Relaxed structures from a DFT study of Pd on Cd's site in CdTe (F-43m)

They can include metastable forms and reference structures, such as a clean host or a free molecule. Learned potentials proposed many of the starting structures, and made any amorphous part.

A periodic cell (Cd26PdTe27, charge -1, net moment 1 μB), relaxed in r2SCAN+rVV10:
54
Lattice="9.7754 0 -9.7754 0 9.7754 -9.7754 9.7754 9.7754 0" pbc="T T T"
Cd 13.002 13.02 -19.514
Te 18.027 17.954 -18.055
Te 11.351 11.32 -18.028
Te 14.645 14.674 -17.925
Cd 9.842 12.992 -16.368
Cd 16.345 19.507 -16.372
Cd 13 9.844 -16.342
Cd 16.269 13.053 -16.286
Cd 19.502 16.334 -16.328
Te 11.397 8.148 -14.698
Te 8.148 11.389 -14.715
Te 14.645 11.4 -14.668
Te 11.359 14.674 -14.661
Te 17.909 14.674 -14.671
Te 14.639 17.95 -14.667
Cd 9.773 9.786 -13.061
Cd 13.02 13.061 -13.059
Cd 13.012 6.541 -13.036
Cd 16.313 9.856 -13.001
Cd 19.479 13.019 -13.002
Cd 16.271 16.303 -13.046
Cd 9.809 16.367 -12.98
Te 11.395 4.87 -11.421
Te 8.137 8.143 -11.418
Te 14.662 8.148 -11.419
Te 18.001 11.318 -11.35
Te 4.887 11.418 -11.423
Te 11.393 11.405 -11.414
Te 8.133 14.671 -11.418
Te 14.639 14.673 -11.407
Te 11.277 18.021 -11.266
Cd 16.329 13.005 -9.855
Pd 9.752 0.028 -9.758
Cd 9.766 6.506 -9.785
Cd 6.503 9.791 -9.783
Cd 13.038 9.785 -9.783
Cd 9.771 13.064 -9.781
Cd 12.996 16.348 -9.802
Cd 16.298 6.553 -9.745
Te 8.136 4.855 -8.163
Te 11.386 8.146 -8.155
Te 8.137 11.411 -8.15
Te 14.676 11.401 -8.163
Te 4.885 8.143 -8.148
Te 11.407 14.667 -8.143
Cd 6.536 6.526 -6.526
Cd 13.01 6.519 -6.505
Cd 9.764 9.789 -6.503
Cd 13.032 13.038 -6.525
Te 4.88 4.891 -4.898
Te 8.132 8.151 -4.875
Te 11.393 11.413 -4.88
Cd 6.54 3.272 -3.289
Cd 12.971 9.774 -3.197
